Task: estimate the rVV10 result for C3H6N8O6 (P-1) (at 2 GPa) (remark: doubtful: the cell isn't fully relaxed).
Answer: m_e* 6.30 m_e

Task: estimate the MGGAC result for CeFeGe2 (Cmcm) (at the lattice parameters of CeFeSi2).
Answer: density of states within about 0.2 eV of the Fermi energy 1.078 states/eV per atom

Task: estimate the vdW-DF2 result for ZnGeSb (P-3m1).
Answer: mean atomic volume 31 Å³ per atom

Task: estimate the GGA-PBEsol result for Hf3Fe4Al (R-3m).
Answer: density of states within about 0.2 eV of the Fermi energy 0.892 states/eV per atom, Hill-averaged shear modulus G_H 96.69 GPa, isotropic Young's modulus in the Voigt–Reuss–Hill (VRH) scheme 247.7 GPa, c11 312.1 GPa, c12 119.5 GPa and c13 132.9 GPa

Q: What does r²SCAN give for Sc4TaCd5 (P4/mmm)?
A: The density of states within about 0.2 eV of the Fermi energy is 0.796 states/eV per atom, the Hill-averaged shear modulus G_H is 31.26 GPa, the isotropic Young's modulus in the Voigt–Reuss–Hill (VRH) scheme is 83.24 GPa, the c11 is 91.08 GPa, the c12 is 73.05 GPa and the c13 is 79.53 GPa.

Q: What does PET-OMat-S (machine-learned potential) give for Zr4TiC4 (I4/m)?
A: The mean atomic volume is 14 Å³ per atom.

Q: What does SevenNet-l3i5 (machine-learned potential) give for MgSiSe3 (C2/c)?
A: The formation enthalpy is -0.7 eV atom⁻¹.

Task: estimate the MACE-MPA-0 (machine-learned potential) result for ZrV2Te4 (Cm).
Answer: formation enthalpy -0.5 eV atom⁻¹

Q: What does GAM give for beta-Mn2V2O7 (C2/m) (remark: without LO-TO splitting)?
A: The ω_max(Γ) is 848 cm^-1.

Q: What does GGA-PBEsol give for ordered Cs0.5Rb0.5Te0.5Se0.5 (P3m1)?
A: The formation enthalpy is -0.9 eV atom⁻¹.

Task: estimate the GGA-PBEsol result for MnCu14Sn (P4/mmm).
Answer: lowest q = 0 optical phonon frequency ν_opt (minus sign if imaginary) 75.92 cm^-1

Task: estimate the r²SCAN result for Ba2PtCu (Amm2).
Answer: formation enthalpy -0.5 eV atom⁻¹

Q: What does MACE-MPA-0 (machine-learned potential) give for Al4InGaP4As2 (Cm)?
A: The mean atomic volume is 22 Å³ per atom.

Task: estimate the r²SCAN result for ordered Si2.5Ge0.5N4 (Cc).
Answer: computed direct gap E_g,dir 4.861 eV

Q: What does HSE give for IrNi5 (P-62m)?
A: The density of states within about 0.2 eV of the Fermi energy is 0.336 states/eV per atom, the DOS spin polarization near E_F is -38.41 % and the max. atomic spin moment m_s is 0.989 Bohr magnetons.

Task: estimate the GGA-PBEsol result for ordered Hg0.2Zn0.8S0.6Se0.4 (I-4m2).
Answer: lowest q = 0 optical phonon frequency ν_opt (minus sign if imaginary) 22.46 cm^-1

Q: What does WC give for FeIr2Zn (P4/mmm) (+3% isotropic strain within the (001) plane)?
A: The computed electronic band gap is 0.0 eV.

Task: estimate the HSE06+D3(BJ) result for α-In2Te3 (remark: doubtful: it includes the strain energy of another functional's geometry).
Answer: formation enthalpy -0.3 eV atom⁻¹
In experiments on In2Te3 (ZnS type, F-43m), the formation enthalpy is -199 kJ/mol (298 K).

Q: What does r²SCAN give for ordered PbHgSe0.5Te1.5 (Cm)?
A: The mean atomic volume is 34 Å³ per atom.

Q: What does PBEsol+DMFT give for Nb2InO6 (C2/m) (under 16 GPa)?
A: The maximum long-time d-shell magnetic moment in the paramagnetic phase is 0.252 Bohr magnetons, the largest instantaneous d-electron local moment is 1.410 Bohr magnetons and the quasiparticle mass enhancement factor m*/m_b is 1.270.

Q: What does HSE give for CaZrSeO6 (P312) (+0.8% isotropic strain within the (11-20) plane)?
A: The m_e* is 0.57 m_e.

Q: What does HSE give for A15 V3Ge ([001]–[110] shear strain: +1.12%)?
A: The computed electronic band gap is 0.0 eV.
Experimentally, unstrained V3Ge (Pm-3n) has a band gap of 0 eV (a metal, no gap).

Q: What does GGA-PBEsol give for Be3Zn3Se5Te (P3m1)?
A: The elastic Debye temperature θ_D is 313.7 K.

Q: What does GAM give for HfPtS4 (C2/m)?
A: The m_e* is 0.42 m_e.